Calculations on monoclinic Ga5AlPAs5 in Pm with HSEsol yield a calculated VBM–CBM gap of 1.35 eV.
With GGA-PBE, we obtain for orthorhombic Co3NiSi8 in Cmmm (at 10 GPa) a V/N of 12.4 Å³ per atom.
With MACE-MPA-0 (machine-learned potential), we obtain for hexagonal SrLiSn in P6_3/mmc a Hill shear modulus of 18.87 GPa, an E_VRH of 44.55 GPa, a single-crystal elastic constant C11 of 59.70 GPa, a single-crystal elastic constant C12 of 16.23 GPa, a single-crystal elastic constant C13 of 6.03 GPa and a single-crystal elastic constant C33 of 39.92 GPa.
Calculations on cubic KTaO3 with r²SCAN yield a Γ-point frequency of the computational cell's topmost phonon branch of 929.4 cm⁻¹.
Calculations on zincblende Sn0.5Ge0.5 (at 4.5 GPa) with GGA-PBEsol yield a V/N of 26.8 Å³ per atom.
With HSEsol, we obtain for tetragonal CdZn2Te3 in I-4m2 (+1.5% shear strain between [001] and [110]) a calculated VBM–CBM gap of 1.87 eV.
With MACE-MPA-0 (machine-learned potential), we obtain for orthorhombic Ti3NbIrCu5 in Amm2 (at 8 GPa) a V/N of 13.8 Å³ per atom.
With GGA-PBEsol, we obtain for a two-dimensional (2D) nanosheet of SiP (on the lattice of GeP) a CBM depth below vacuum of 4.19 eV.
Calculations on tetragonal AlGa2P3 in I-4m2 with SevenNet-0 (machine-learned potential) yield a formation energy from the elements of -0.50 eV/atom.
Calculations on orthorhombic FeNi7 in Cmmm (-1.2% uniaxial strain along [001]) with GGA-PBEsol yield a longest Fe–X distance (X = first-shell neighbor) of 2.458 Å and a mean ε_trans of 0.344 %.
With PET-OMAD-S (machine-learned potential), we obtain for 2H-CuInO2 (remark: without LO-TO splitting) a highest Γ-point phonon frequency of 705 cm⁻¹. Experiment gives CuInO2 (3-layer polytype, R-3m) a highest zone-centre phonon of 678 cm⁻¹ (powder, Raman).
With GGA-PBEsol, we obtain for fluorite-type CoSi2 in Fm-3m (+0.5% uniaxial strain along [111]) (remark: without LO-TO splitting) a highest Γ-point phonon frequency of 344 cm⁻¹.
With SevenNet-l3i5 (machine-learned potential), we obtain for hexagonal Ni6GaSn in P-6m2 (+1.2% biaxial strain in the (0001) plane) a strain energy Es of 2.880 meV per atom and a mean biaxial stress (tension positive) of 3.049 GPa.
Calculations on rhombohedral ordered In0.8Al0.2As in R3m with PET-MAD-S 1.6 (machine-learned potential) yield a formation energy from the elements of -0.41 eV/atom.
With GGA-PBEsol, we obtain for tetragonal BaSrIrO4 in I4mm (+1.2% biaxial strain in the (001) plane) an a of 3.981 Å, a cell length c of 12.79 Å, a theoretical density of 7.883 g/cm^3, a mean NN distance of 2.152 Å, a minimum first-shell coordination distance d_min of Ba of 2.494 Å and a longest Ba–X distance (X = first-shell neighbor) of 2.829 Å.
With GFN1-xTB (tight binding), we obtain for orthorhombic Ga3SbN4 in Amm2 (remark: doubtful: it relaxed to a cell whose proportions differ from the given one's by over 8%) a V/N of 13.3 Å³ per atom.